First-principles data

r2SCAN+D3(BJ)-ATM run on CaMoO4 (#13) finished: cell volume per atom = 13 Å3/atom [lab value: CaMoO4 (I41/a): volume 12.98 Å³/atom (diffraction)]
SevenNet-0 (machine-learned potential) run on NiAu2Zn3 (P4/mmm) finished: cell volume per atom = 15 Å3/atom
DFT (LDA) run on Na2TlInBr4 (#10) finished: cell volume per atom = 28 Å3/atom
OFR2 run on FeCoNi2 (P4/mmm), -1% biaxial strain in the (001) plane finished: cell volume per atom = 10 Å3/atom
OFR2 run on MgHfN2 (#166), -0.5% uniaxial deformation along [0001] finished: cell volume per atom = 11 Å3/atom
DFT (LDA) run on NiRhSi4 (#123) finished: cell volume per atom = 14 Å3/atom
optB86b-vdW run on YPt3P (#99) finished: cell volume per atom = 17 Å3/atom
DFT-PBEsol run on Ba4YLu3O10 (#5) finished: cell volume per atom = 18 Å3/atom
DFT-PBEsol run on Cd2Zn2S3Se (#38) finished: cell volume per atom = 23 Å3/atom
SevenNet-0 (machine-learned potential) run on V5Au (Cmmm) finished: cell volume per atom = 14 Å3/atom
DFT (LDA) run on KInGe2O6 (#15) finished: cell volume per atom = 13 Å3/atom
DFT-r2SCAN run on CdPtSn2O6 (#65), under 6 GPa pressure finished: cell volume per atom = 12 Å3/atom
WC run on rocksalt TiC (#225), +2% uniaxial deformation along [111] finished: cell volume per atom = 10 Å3/atom [lab value: unstrained TiC (Fm-3m): volume 10.13 Å³/atom (diffraction)]
r2SCAN+SOC run on TiTa2VC2 (#6) finished: cell volume per atom = 13 Å3/atom
DFT-r2SCAN run on HfZrO4 (I-4m2) finished: cell volume per atom = 14 Å3/atom
DFT-PBEsol run on ScInN2 (#156) finished: cell volume per atom = 15 Å3/atom
DFT-r2SCAN run on AuPd2Sn (P4/mmm) finished: cell volume per atom = 17 Å3/atom
DFT-r2SCAN run on Mg2CaBN3 (#194), (0001)-plane biaxial strain: -0.5% finished: cell volume per atom = 14 Å3/atom
SevenNet-l3i5 (machine-learned potential) run on K2BaCdBiSb (#24) finished: cell volume per atom = 41 Å3/atom
PET-OMAD-S (machine-learned potential) run on Au2Pb2BiSb (P-4m2) finished: cell volume per atom = 27 Å3/atom
DFT-r2SCAN run on Li5Cu3 (#123) (remark: doubtful: two programs disagree under PBEsol) finished: cell volume per atom = 14 Å3/atom
DFT-PBEsol run on monoclinic SrC2 finished: cell volume per atom = 19 Å3/atom [lab value: volume 19.25 Å³/atom (diffraction)]
DFT-r2SCAN run on full-Heusler ZrRu2Sn finished: cell volume per atom = 17 Å3/atom
DFT-HSE06 run on SnSe2 (I4/mcm) finished: cell volume per atom = 26 Å3/atom [lab value: SnSe2 (P-3m1): volume 25.73 Å³/atom (diffraction)]
EAM (force field) run on CoNiAg (#107) finished: cell volume per atom = 13 Å3/atom
r2SCAN+D3(BJ)-ATM run on MgHg3ZnTe5 (R3m), at 6 GPa finished: cell volume per atom = 30 Å3/atom
DFT-r2SCAN run on ScZn2SbO6 (#146), +3.6% uniaxial deformation along [0001] finished: cell volume per atom = 11 Å3/atom
DFT-PBEsol run on KInO2 (#33) finished: cell volume per atom = 18 Å3/atom
DFT-PBEsol run on MgPd3Ni2 (#164) finished: cell volume per atom = 13 Å3/atom
PET-OMat-S (machine-learned potential) run on Ca2BiBr (R-3m), -1% uniaxial strain along [0001] finished: cell volume per atom = 34 Å3/atom
DFT-r2SCAN run on Ba2AuP (#225) finished: cell volume per atom = 31 Å3/atom
DFT-r2SCAN run on YNiSi (#129) finished: cell volume per atom = 18 Å3/atom